Q: What does DFT (r2SCAN) give for TiBaP2O8 [#164]?
A: The V/N is 14.1 Å³ per atom.

Q: What does DFT (PBEsol) give for Sc2SeP [#166]?
A: The Debye temperature ΘD from the average sound velocity is 470.9 K.

Q: What does hybrid DFT (HSE06) give for SnSc3 [#194]?
A: The min. optical phonon freq. at Γ (imag. as negative) is 109.8 cm-1.

Task: estimate the PET-OMat-S (machine-learned potential) result for GaCrCu2O4 [#12].
Answer: B0 146 GPa

Task: estimate the DFT (LDA) result for ordered SnSSe0.5Te0.5 [#156].
Answer: min. optical phonon freq. at Γ (imag. as negative) 27.68 cm-1

Q: What does DFT (LDA) give for AlB2-type tantalum diboride?
A: The formation energy from the elements is -0.71 eV atom⁻¹.
When TaB2 (P6/mmm) is measured, the formation enthalpy is -209.3 kJ/mol (298 K).

Task: estimate the DFT (LDA) result for GaIrV [#107] (remark: doubtful: it includes the strain energy of another functional's geometry).
Answer: formation energy from the elements -0.41 eV atom⁻¹

Task: estimate the DFT (r2SCAN) result for zinc hexafluorotitanate [#225].
Answer: theoretical smallest direct gap 4.739 eV

Q: What does DFT (r2SCAN) give for Al2Ge2O7 [#12]?
A: The formation energy from the elements is -2.38 eV atom⁻¹.

Task: estimate the hybrid DFT (HSE06) result for ordered Ba0.25Ca0.75ZnGe [#12].
Answer: V/N 23.6 Å³ per atom

Q: What does LAK give for pyrite-type platinum dibismuthide?
A: The V/N is 27.9 Å³ per atom.
As measured, it has a volume of 25.08 Å³/atom (diffraction).

Q: What does DFT (r2SCAN) give for AgBi3O6 [P2/m]?
A: The formation energy from the elements is -0.97 eV atom⁻¹.

Task: estimate the DFT (PBEsol) result for ordered Mg0.5Zn0.5Te [#26] (biaxially strained by +1.2% in the (100) plane).
Answer: εs 9.7

Q: What does hybrid DFT (HSE06) give for Zn2LiRu [#123]?
A: The V/N is 13.3 Å³ per atom.

Task: estimate the WC result for Zn2AgMo [#123].
Answer: electronic DOS in a window of about ±0.2 eV centered on the Fermi energy 0.316 states/eV per atom and ⟨vF⟩ 7.455 10⁵ m/s

Q: What does DFT (r2SCAN) give for rhombohedral lithium niobate [#161]?
A: The min. optical phonon freq. at Γ (imag. as negative) is 156.1 cm-1, the one-third of the trace of the high-frequency dielectric tensor is 4.902, the static refractive index n(0) averaged over directions is 2.214 and the birefringence n∥ − n⊥ relative to the optic axis is -0.057.
In experiments on it, the electronic permittivity is 4.5 (single crystal, at 1060 nm, square of refractive index at 1.06 um), the refractive index is 2.2 (average index) and the size of the birefringence is 0.09 (single crystal, at 589 nm).

Task: estimate the HISS result for YLa3O6 [#8].
Answer: ΔH_mix relative to La2O3 (P-3m1) and Y2O3 (P-3m1) 22.44 meV atom⁻¹

Task: estimate the DFT (r2SCAN) result for AuRb2Cs2I3 [#65].
Answer: formation energy from the elements -1.47 eV atom⁻¹

Task: estimate the rVV10 result for rhombohedral graphite (carbon) [#166] (+1.12% shear, axes [1-100] and [11-20]) (remark: without LO-TO splitting).
Answer: highest phonon wavenumber at q = 0 (without LO–TO splitting) 1550 cm-1
Experiment gives unstrained C (diamond, Fd-3m) a highest zone-centre phonon of 1332 cm⁻¹ (single crystal, Raman).

Task: estimate the optB88-vdW result for Al2CuAgTe4 [#121].
Answer: formation energy from the elements -0.35 eV atom⁻¹

Q: What does GAM give for CaNi2PtAl2 [Cmmm]?
A: The formation energy from the elements is -0.39 eV atom⁻¹.

Q: What does optPBE-vdW give for ordered In0.2Ga0.6Al0.2N [#160]?
A: The theoretical electronic band gap is 0.68 eV.

Q: What does hybrid DFT (HSE06) give for CoPdNi2 [R3m] (+1.2% biaxial strain in the (0001) plane)?
A: The theoretical electronic band gap is 0.00 eV.

Task: estimate the DFT (r2SCAN) result for In3GaP4 [Amm2].
Answer: theoretical electronic band gap 0.97 eV
Measurements on In0.75Ga0.25P (P63mc) find a band gap of 1.6 eV (nanostructure, 10 K, photoluminescence assigned to band-to-band emission).